DFT results

When Cs3TlK4S4 (space group Pm) is calculated with MN12-SX, the calculated energy gap is 2.75 eV.
When Ta3W4Mo2(10-10) surface (space group P-3m1) (7.8 Å thin film) is calculated with DFT-HSE06, the calculated energy gap is 0.00 eV.
When Sc2BiO2(1 0 1) surface (space group I4/mmm) (10.5 Å thin film) is calculated with DFT-HSE06, the calculated energy gap is 0.00 eV.
We ran DFT-HSE06 on Fe2Co2Ge(0001) surface (space group R-3m) (8.2 Å thin film) and found that its calculated energy gap is 0.00 eV.
We ran DFT (LDA) on TaAu5(0 1 0) surface (space group Amm2) (8.4 Å thin film) and found that its calculated energy gap is 0.00 eV.
We ran DFT-HSE06 on Sc6GeSe2S3 (space group C2/m) and found that its calculated energy gap is 0.00 eV.
We ran HISS on HfAu2Al (space group P63/mmc) and found that its calculated energy gap is 0.00 eV.
We ran TPSS on KCrS2 (space group P-3m1) and found that its calculated energy gap is 1.49 eV.
We ran DFT-HSE06 on Sc4CNO2(1 0 0) surface (space group I4/mmm) (11.2 Å thin film) and found that its calculated energy gap is 0.00 eV.
When Mg2Ru2P(1 0 0) surface (space group P4/mbm) (12.0 Å thin film) is calculated with DFT-r2SCAN, the calculated energy gap is 0.00 eV.
When M-GdTaO4(1 1 0) surface (14.4 Å thin film) is calculated with DFT-HSE06, the calculated energy gap is 5.11 eV.
We ran r2SCAN+rVV10 on Ga3As2Sb(1 1 0) surface (space group Cmc21) (12.1 Å thin film) and found that its calculated energy gap is 1.18 eV.
When Fe3Pd4Ni (space group I4/mmm) is calculated with DFT-HSE06, the calculated energy gap is 0.00 eV.
When monoclinic CoGeO3(0 0 1) surface (7.4 Å thin film) is calculated with DFT-HSE06, the calculated energy gap is 2.91 eV.
We ran HSE06+D3(BJ) on HfTeSe4 (space group P2/m) and found that its calculated energy gap is 1.18 eV.
We ran DFT-PBEsol on antiperovskite La3InC and found that its calculated energy gap is 0.00 eV.
We ran DFT-r2SCAN on KCrO2(11-20) surface (space group P63/mmc) (6.1 Å thin film) (remark: not the ground state) and found that its calculated energy gap is 0.95 eV.
We ran DFT-HSE06 on Zr5Te4(0 0 1) surface (space group I4/m) (5.7 Å thin film) and found that its calculated energy gap is 0.00 eV.
We ran DFT-r2SCAN on InAu2Bi (space group Cm) and found that its calculated energy gap is 0.00 eV.
We ran HISS on Sc4Co2Cu(10-11) surface (space group R-3m) (11.2 Å thin film) and found that its calculated energy gap is 0.00 eV.
When Sn2Se3 (space group P-3m1) is calculated with HSE06+D3(BJ), the calculated energy gap is 0.00 eV.
When an isolated sheet of TaMoS2Se2 (space group Pmc21) (layer count 4) is calculated with rVV10, the calculated energy gap is 0.00 eV.
We ran DFT-PBEsol on BaPbCa2Te4 (space group P4/mmm) and found that its calculated energy gap is 1.19 eV.
When orthorhombic BaTiO3 is calculated with DFT (LDA), the calculated energy gap is 2.04 eV. Experimentally, BaTiO3 (P4mm) has a band gap of 3.55 eV (polycrystal, optical band gap).